| Compound | Symmetry | Case | expt. | Functional | Remark | Result |
|---|---|---|---|---|---|---|
| Co2NiCu | Imm2 | +3.6% shear strain between [100] and [010] | - | vdW-DF-cx | - | density of states N(E) averaged over approximately EF ± 0.2 eV 1.100 states/eV per atom; mean Fermi velocity ⟨vF⟩ 2.526 10⁵ m/s; spin polarization near the Fermi level -70.35 %; largest local magnetic moment (spin contribution) 1.576 Bohr magnetons |
| VSiC2 | #6 | - | - | DFT (PBEsol) | - | volume 9.6 Å^3/atom |
| lithium rubidium bismuth iodide (Li2RbBiI6) | #225 | - | - | SevenNet-0 (machine-learned potential) | without LO-TO splitting | highest-frequency Γ mode without LO–TO splitting 210 1/cm |
| lanthanum scandium antimonide (LaScSb4) | #38 | - | - | DFT (PBE) | - | ρ 6.773 g/cm³; mean nearest-neighbour (NN) spacing 3.147 Å; length of lattice vector a 4.421 Å; unit cell dimension b 4.456 Å; c lattice constant 16.70 Å; ⟨d⟩ from the La site to its 10 NNs 3.395 Å |
| tantalum niobium carbide (Ta6NbC7) | #166 | - | - | MACE-MPA-0 (machine-learned potential) | - | volume 11.2 Å^3/atom |
| hafnium tungsten vanadium carbide (HfWVC3) | #164 | under an applied pressure of 10 GPa | - | DFT (PBE) | - | lowest optical-branch frequency at the BZ center (negative for an imaginary mode) 52.23 1/cm |
| SiCO4 | #3 | under biaxial strain of +4.5% in the (001) plane | - | DFT (PBEsol) | - | total energy per atom referenced to zero strain 23.27 meV/atom; mean biaxial stress (tension positive) 8.367 GPa |
| MoW2GeSi5 | #8 | under biaxial strain of +1.5% in the (001) plane | - | DFT (PBE) | - | volume 14.3 Å^3/atom |
| LiAsZr2O6 | #123 | - | - | DFT (PBE) | - | ρ 4.333 g/cm³; mean nearest-neighbour (NN) spacing 2.206 Å; length of lattice vector a 4.091 Å; c lattice constant 8.251 Å; ⟨d⟩ from the As site to its 12 NNs 2.757 Å |
| Pb5HgS3Te3 | P3m1 | - | - | DFT (PBEsol) | - | calculated bandgap energy 0.00 eV |
| magnesium aluminum antimonide (Mg4AlSb) | #166 | - | - | PET-OMAD-S (machine-learned potential) | - | lowest optical-branch frequency at the BZ center (negative for an imaginary mode) 72.19 1/cm |
| indium gallium arsenide (InGa2As3) | #44 | under biaxial strain of +1% in the (010) plane | - | rev-vdW-DF2 | - | volume 26.0 Å^3/atom |
| FeTe | Cmcm | - | - | WC | - | net magnetic moment μ 0.00 μ_B/atom |
| Ga4AlAs5 | Cm | -1% uniaxial strain along [010] | Al0.2Ga0.8As (alloy, F-43m): band gap = 1.7 eV (film, host layers of quantum well solar cell) | PBE0@PBE | - | calculated bandgap energy 1.76 eV |
| marcasite-type RuAs2 | #58 | under biaxial strain of +1.6% in the (001) plane | - | DFT (PBEsol) | - | distance from As to its farthest first-shell neighbor 2.537 Å; lattice strain Δd/d0 of the (001) planes -0.811 % |
| tin silicide (SnSi5) | #11 | under biaxial strain of -2% in the (001) plane | - | r2SCAN+rVV10 | - | total energy per atom referenced to zero strain 10.42 meV/atom; mean biaxial stress (tension positive) -3.835 GPa |
| tantalum vanadium sulfide (TaVS2) | #166 | - | - | DFT-LDA | - | volume 14.0 Å^3/atom |
| niobium phosphide (NbP) | #109 | +3% strain along [001], no Poisson relaxation | - | optB88-vdW | - | total energy per atom referenced to zero strain 11.29 meV/atom; tension-positive uniaxial stress 7.124 GPa |
| niobium nitride (NbN) | #189 | - | - | DFT-LDA | - | density of states N(E) averaged over approximately EF ± 0.2 eV 0.143 states/eV per atom; energy relative to the WC-type phase 11.97 meV/atom |
| hafnium nickel silicide (Hf3Ni2Si3) | #63 | under biaxial strain of +1% in the (001) plane | unstrained Hf3Ni2Si3 (Cmcm): volume = 15.35 Å³/atom (diffraction) | r2SCAN meta-GGA | - | volume 15.3 Å^3/atom |
| rock-salt ErSb | #225 | - | ordered moment = 7 μB (for Er) | RPBE | - | density of states N(E) averaged over approximately EF ± 0.2 eV 8.446 states/eV per atom; mean Fermi velocity ⟨vF⟩ 0.379 10⁵ m/s; spin polarization near the Fermi level -96.29 %; largest local magnetic moment (spin contribution) 2.615 Bohr magnetons |
| Pt-La-Zn compound Pt2LaZn | #123 | - | - | PW91 | - | θD^el 182.8 K |
| ordered Sn0.5Si0.5C | #186 | under biaxial strain of -2.4% in the (0001) plane | - | DFT (PBEsol) | - | total energy per atom referenced to zero strain 20.48 meV/atom; mean biaxial stress (tension positive) -10.87 GPa |
| lead tin oxide (PbSnO2) | #129 | under biaxial strain of +1.6% in the (001) plane | - | PET-OMAD-S+D3(BJ) (machine-learned potential) | without LO-TO splitting | highest-frequency Γ mode without LO–TO splitting 478 1/cm |